Computed values

With PBE+U, we obtain for Al1 F7 Mn1 Na2 (Imma, No. 74) a largest spin moment on one atom of 4.670 μB.
Calculations on Al2 Bi1 O6 Ti1 (R3, No. 146) with PW91 yield a largest spin moment on one atom of 0.745 μB.
Calculations on LiMnPO4 (I-4) with DFT-PBEsol yield a largest spin moment on one atom of 4.426 μB. When LiMnPO4 (olivine, Pnma) is measured, the ordered moment is 5.2 μB (for Mn, neutron diffraction).
With PBE+U, we obtain for Ba1 Eu2 Ir4 Si16 (I4/mmm, No. 139) a largest spin moment on one atom of 6.680 μB.
With PBE+U, we obtain for Na2CoGeO4 (Pmn21) (+2% biaxial strain in the (100) plane) a largest spin moment on one atom of 2.674 μB. In the lab, unstrained Na2CoGeO4 (phase not stated) shows an ordered moment of 3 μB (for Co, 1.2 K).
Calculations on Cs2 Mn1 Se2 (Ibam, No. 72) (on the lattice of Cs2MnTe2) with r²SCANh yield a largest spin moment on one atom of 4.485 μB.
Calculations on olivine LiFePO4 with LDA+U (remark: not the ground state) yield a largest spin moment on one atom of 3.612 μB. As measured, it has an ordered moment of 3.8 μB (olivine, for Fe, neutron diffraction).
Calculations on Li6 O14 V7 (P-1, No. 2) with PBE+U yield a largest spin moment on one atom of 1.840 μB.
With DFT-PBEsol, we obtain for rhombohedral BiFeO3 (R3c) (at 5 GPa) a largest spin moment on one atom of 3.645 μB. Experiment gives BiFeO3 (R3c) at ambient pressure an ordered moment of 3.8 μB (for Fe, approximate).
With DFT (r2SCAN), we obtain for Cr1 Nb1 O4 (I-4m2, No. 119) (+0.5% biaxial strain in the (110) plane) a largest spin moment on one atom of 2.854 μB, an energy relative to the unstrained cell of 0.319 meV/atom and a mean in-plane stress, positive in tension of 1.084 GPa.
Calculations on Mn1 Ni7 O8 (Fm-3m, No. 225) with DFT (r2SCAN) yield a largest spin moment on one atom of 4.410 μB.
Calculations on F6 Sr1 Tl1 V1 (P-31c, No. 163) with PBE+U yield a largest spin moment on one atom of 1.890 μB.
With HSEsol, we obtain for Mn2 Se1 Te1 (P3m1, No. 156) (remark: not the ground state) a largest spin moment on one atom of 4.552 μB.
With DFT-PBE, we obtain for EuCd2As2 (P-3m1) a largest spin moment on one atom of 6.599 μB.
With SCAN, we obtain for calcite-type VBO3 (R-3c, No. 167) (-1% biaxial strain in the (0001) plane) a largest spin moment on one atom of 1.897 μB.
Calculations on B2 Ca1 O7 V2 (R-3c, No. 167) with DFT (r2SCAN) yield a largest spin moment on one atom of 1.810 μB.
Calculations on Gd1 La1 O3 (P3m1, No. 156) (+2% biaxial strain in the (0001) plane) with hybrid DFT (HSE06) yield a largest spin moment on one atom of 6.852 μB.
Calculations on Ge1 Mn1 Rh1 (Ima2, No. 46) with DFT-PBE yield a largest spin moment on one atom of 3.620 μB.
With DFT-PBE, we obtain for MnF2 (P42/mnm) (on the lattice of NiF2) a largest spin moment on one atom of 3.975 μB. In experiments on unstrained MnF2 (rutile, P42/mnm), the ordered moment is 5 μB (for Mn).
Calculations on CaCrZn6Al3 (P63/mmc) with DFT-PBE yield a largest spin moment on one atom of 2.630 μB.
With DFT-PBEsol, we obtain for ilmenite-type MnSnO3 a largest spin moment on one atom of 4.397 μB.
Calculations on V2O3 (Ia-3) with AM05 yield a largest spin moment on one atom of 1.972 μB. As measured, it has an ordered moment of 0.4 μB (cubic bixbyite, for V, 4 K, neutron powder diffraction).
Calculations on Cs1 F6 Hg1 Mn1 Rb1 (P4/nmm, No. 129) with DFT (r2SCAN) yield a largest spin moment on one atom of 2.617 μB.
Calculations on a 2D sheet of Cl2 Co1 with rVV10 yield a largest spin moment on one atom of 2.522 μB.
Calculations on MnPS3 (C2/m) (+1.5% uniaxial strain along [010]) with DFT (LDA) yield a largest spin moment on one atom of 4.340 μB. When unstrained MnPS3 (C2/m) is measured, the ordered moment is 4.43 μB (for Mn, by neutron diffraction).
With hybrid DFT (HSE06), we obtain for rhombohedral LaFeO3 (at 6 GPa) a largest spin moment on one atom of 4.083 μB. Measurements on LaFeO3 (orthorhombic perovskite, Pnma) at ambient pressure find an ordered moment of 3.9 μB (for Fe).
With DFT-PBEsol, we obtain for Ba2 Fe1 O6 Ta1 (P4/mmm, No. 123) a largest spin moment on one atom of 3.480 μB.
With revPBE, we obtain for a 2D sheet of Te2 V1 (on the lattice of WTe2) a largest spin moment on one atom of 1.018 μB.
Calculations on F1 O1 V1 (R-3, No. 148) with DFT-PBE yield a largest spin moment on one atom of 1.666 μB.
With PBE+U, we obtain for Cs2 O4 Tl3 V1 (Ibam, No. 72) a largest spin moment on one atom of 0.000 μB.
With PW91+U, we obtain for Eu1 Hf1 K1 O6 W1 (F-43m, No. 216) (at 6 GPa) a largest spin moment on one atom of 6.734 μB.
Calculations on Co1 F5 Pd1 Rb1 (Imma, No. 74) with PBE+U yield a largest spin moment on one atom of 2.770 μB.